NiY2SiO6 (P4/mmm, tetragonal), keeping the La2NiSiO6 lattice / DFT-PBE / total magnetic moment per atom: 0.06 μB per atom
Ga2InYO6 (Cm, monoclinic), +2.4% uniaxial deformation along [100], cell otherwise fixed / DFT-PBE / electron effective mass: 0.26 mₑ
perovskite-type NbRbO3 (Amm2, orthorhombic) / DFT-PBE / cell volume per atom: 14.6 Å3/atom; vs experiment: volume = 13.63 Å³/atom (300 K, diffraction)
FeRhAsBi (P3m1) / PET-OMat-S (machine-learned potential) (remark: not the ground state) / softest optical mode frequency at q = 0 (negative if unstable): 104.1 cm⁻¹
Mn3HgTe4 (P-3m1, trigonal) / DFT-PBEsol / ΔEf: -0.04 eV atom⁻¹
Ni2YB2C (I4/mmm, tetragonal), at 10 GPa / DFT-PBEsol / electronic DOS in a window of about ±0.2 eV centered on the Fermi energy: 0.440 states/eV per atom
Ge3N4 (I-43d, cubic) / HSE06@PBE / theoretical bandgap: 3.32 eV
SnInAu3Co3 (Pmm2, orthorhombic) / MACE-MPA-0 (machine-learned potential) (remark: without LO-TO splitting) / highest Γ-point phonon frequency: 217 cm⁻¹
SnZnO2 (P4mm, tetragonal) / SevenNet-0+D3(BJ) (machine-learned potential) (remark: without LO-TO splitting) / highest Γ-point phonon frequency: 472 cm⁻¹
Cu (Fm-3m) / PET-OMat-S (machine-learned potential) / cell volume per atom: 11.8 Å3/atom; vs experiment: volume = 11.49 Å³/atom (180 K, diffraction)
InGa3Te4 (P3m1) / PBE+D3(BJ) / cell volume per atom: 31.0 Å3/atom
RuHfSr2O6 (I4/m, tetragonal), biaxially strained by +2% in the (001) plane / DFT-PBE / electronic DOS in a window of about ±0.2 eV centered on the Fermi energy: 0.271 states/eV per atom / electron spin polarization in an energy window around EF: -97.35 % / largest single-site spin moment (m_max): 1.410 μB
CdPbF4 (P4/mmm, tetragonal) / DFT-PBE / cell volume per atom: 15.7 Å3/atom
Pb2SeTe (Pm), +3% biaxial strain in the (010) plane / DFT-r2SCAN (remark: doubtful) / strain energy Es: 10.10 meV/atom
matlockite-type SrFCl (P4/nmm), +3% uniaxial strain along [100] / DFT-PBEsol (remark: doubtful) / mh* (harmonic average over directions): 1.435 mₑ
LiBr (P63/mmc) / GW (G0W0@PBE) / theoretical bandgap: 7.23 eV; vs experiment: LiBr (NaCl structure, Fm-3m): band gap = 7.95 eV
ordered Rb0.5Na0.5F (R-3m, rhombohedral), keeping the CsNaF2 lattice / DFT-PBE (remark: without LO-TO splitting) / highest Γ-point phonon frequency: 234 cm⁻¹
Ge2Sn3SiN8 (Pm, monoclinic) / DFT-r2SCAN / cell volume per atom: 14.1 Å3/atom
AlNiCoPt (P4mm, tetragonal), keeping the TiCoNiAl lattice / DFT-PBE / theoretical bandgap: 0.00 eV
YSc3B2N6 (Cm, monoclinic), -3% biaxial strain in (100), no Poisson relaxation / r2SCAN+rVV10 / mh* (harmonic average over directions): 1.435 mₑ
ScYSi2O7 (C2, monoclinic), +1.5% biaxial strain in (001), no Poisson relaxation / DFT (LDA) / electron effective mass: 2.03 mₑ
ReWSe3Te (P3m1, trigonal) / DFT-r2SCAN (remark: doubtful: it includes the strain energy of another functional's geometry) / ΔEf: -0.22 eV atom⁻¹
Mo3WS6Te2 (Imm2, orthorhombic), biaxially strained by -3% in the (010) plane / r2SCAN+rVV10 (remark: doubtful: the gap is so narrow that the bands may be inverted) / electron effective mass: 0.47 mₑ
MgZnSe2 (P3m1) / LDA (VWN) / mh* (harmonic average over directions): 0.317 mₑ